First-principles data

formula & symmetry & case & theory & remark & result & experimental value \\
\hline
trigonal WSiC$_2$ & P3m1, #156 & - & PET-OMat-S (machine-learned potential) & - & lowest optical phonon at the zone centre (negative if imaginary) 40.65 cm⁻¹ & - \\
rhombohedral MgZnSn$_2$O$_6$ & R3, #146 & -2% (0001) biaxial strain & PBE & - & energy relative to the unstrained cell 10.62 meV/atom; mean in-plane stress, positive in tension -7.097 GPa & - \\
trigonal V$_4$CN$_3$ & P3m1, #156 & P = 4.5 GPa & LDA & - & density of states within about 0.2 eV of the Fermi level 0.725 states/eV per atom & - \\
cubic perovskite BaZrO$_3$ & - & - & revPBE & - & shear modulus (Hill average) 89.83 GPa; Young's modulus (Hill average) 222.0 GPa; elastic constant C11 275.9 GPa; elastic constant C12 71.80 GPa; elastic constant C44 82.50 GPa & shear modulus = 103 GPa (cubic perovskite), Young's modulus = 240.5 GPa (polycrystal, 96% dense, 298 K) \\
KSrHfBiO6 & F-43m & +0.75% biaxial strain in the (001) plane & PBEsol & doubtful & hole mass (harmonic mean over directions) 1.343 m_e & - \\
tetragonal Mn$_3$PtN & P$\bar{4}$m2, #115 & -2.4% (001) biaxial strain & PET-OMat-S (machine-learned potential) & doubtful & energy relative to the unstrained cell 9.673 meV/atom; mean in-plane stress, positive in tension -5.055 GPa & - \\
tetragonal MgTiO$_3$ & I4/mcm, #140 & - & SevenNet-0 (machine-learned potential) & without LO-TO splitting & top optical phonon 860 cm⁻¹ & MgTiO3 (R-3): highest zone-centre phonon = 714 cm⁻¹ (powder, 293 K, Raman spectroscopy) \\
BeLa2Sb2S & P-6m2 & - & PBE & without LO-TO splitting & top optical phonon 736 cm⁻¹ & - \\
monoclinic SnPSe$_3$ & P2$_1$/c, #14 & uniaxially strained by -3% along [100], zero transverse strain & LDA & - & hole mass (harmonic mean over directions) 0.489 m_e; energy relative to the unstrained cell 3.664 meV/atom; uniaxial stress, positive in tension -1.617 GPa & - \\
cubic SbTe & Fm$\bar{3}$m, #225 & - & PBEsol & doubtful & density of states within about 0.2 eV of the Fermi level 0.719 states/eV per atom; mean Fermi velocity 12.52 10⁵ m/s & - \\
tetragonal MnFeCo & I4mm, #107 & - & MEAM (force field) & - & volume 11.7 Å³ per atom & - \\
rhombohedral PtRu$_3$ & R$\bar{3}$m, #166 & ε_[1$\bar{1}$00] = -1.5%, uniaxial & PBEsol & - & volume 13.7 Å³ per atom & - \\
cubic perovskite SrTiO$_3$ & - & uniaxially strained by +2% along [001], zero transverse strain & LDA & - & calculated band gap 1.65 eV & unstrained SrTiO3 (Pm-3m): band gap = 3.2 eV (298 K) \\
In2Ga2As3P & P3m1 & - & PET-OMat-S (machine-learned potential) & - & volume 25.9 Å³ per atom & - \\
tetragonal PdAgCu$_2$ & P4/mmm, #123 & - & SevenNet-0 (machine-learned potential) & - & volume 14.3 Å³ per atom & - \\
tetragonal Cr$_2$Tl & I4/mmm, #139 & - & r2SCAN & - & density of states within about 0.2 eV of the Fermi level 0.786 states/eV per atom; mean Fermi velocity 3.512 10⁵ m/s & - \\
monoclinic LiCuO$_2$ & C2/m, #12 & - & optB88-vdW & - & lowest optical phonon at the zone centre (negative if imaginary) 172.5 cm⁻¹ & - \\
tetragonal ordered GeS$_{0.2}$Te$_{0.8}$ & I4/mmm, #139 & P = 1 GPa & PBE & - & lattice constant a 4.164 Å; lattice constant c 29.33 Å; density 5.915 g/cm³; mean distance to the nearest neighbour 2.840 Å; shortest distance from S to its first shell of neighbours 2.659 Å; longest distance from S to its first shell of neighbours 2.944 Å & - \\
GaS & - & sheet, uniaxial strain ε$_{yy}$ = -0.75%, y in-plane and ⊥ shortest lattice vector & PBEsol & - & electron affinity 3.81 eV & - \\
β-BaZn$_2$P$_2$ & - & - & RPBE & doubtful: it includes the strain energy of another functional's geometry & energy of formation -0.60 eV per atom & - \\
monoclinic Pb$_6$SeTe$_5$ & P2/m, #10 & - & PBEsol & - & energy of formation -0.40 eV per atom & - \\
tetragonal MgEu$_2$Ru$_2$ & P4/mbm, #127 & - & PBE+U & - & lattice constant a 7.124 Å; lattice constant c 4.752 Å & - \\
tetragonal AlInMnNi & P4/mmm, #123 & +3% (001) biaxial strain & LDA & - & net moment 0.55 μB per atom & - \\
monoclinic InGaO$_3$ & Cm, #8 & ε_[010] = +2%, uniaxial & PBE & - & volume 12.8 Å³ per atom & unstrained InGaO3 (P63/mmc): volume = 11.42 Å³/atom (diffraction) \\